With PBE, we obtain for AuSrBaAs (F-43m) a formation energy from the elements of -0.96 eV/atom.
With r2SCAN, we obtain for KTa(BO3)2 (R-3) a magnetic moment per atom of 0.00 Bohr magnetons per atom.
With r2SCAN+rVV10, we obtain for KB5O7(OH)2 (P21/c) an atomic volume of 10.2 Å³/atom. In experiments on it, the volume is 10.90 Å³/atom (100 K, diffraction).
With r2SCAN, we obtain for PdRbF4 (C2/c) a calculated density of 4.64 g/cm3 and a cohesion energy of 3.47 eV/atom.